DFT results

When Ta5V3N6 (C2/m) is calculated with GGA-PBEsol, the elastic Debye temperature is 545.6 K.

When C14 YOs2 (P63/mmc) (+2.4% biaxial strain in the (0001) plane) is calculated with r²SCAN, the volume is 18.1 Å³/atom.

When Y2TaN3O (Immm, No. 71) is calculated with GGA-PBEsol, the volume is 13.4 Å³/atom.

We ran PBEsol+SOC on Fe5Ni2 (C2/m, No. 12) and found that its net moment is 1.96 μB/atom.

We ran GGA-PBEsol on Cu2CdPbS3Te (Cm, No. 8) (remark: without LO-TO splitting) and found that its top optical phonon is 284 cm-1.

We ran GGA-PBEsol on TiTaNiAl5 (P4/mmm, No. 123) and found that its bulk modulus is 132 GPa.

When SrPbMgH6 (P3m1, No. 156) (constrained to the BaSrMgH6 lattice) is calculated with r²SCAN, the bulk modulus is 23 GPa.

When C6H8B2O4 (P-1, No. 2) is calculated with SevenNet-l3i5+D3(BJ) (machine-learned potential), the volume is 8.3 Å³/atom. When C6H8B2O4 (P-1) is measured, the volume is 9.30 Å³/atom (293 K, diffraction).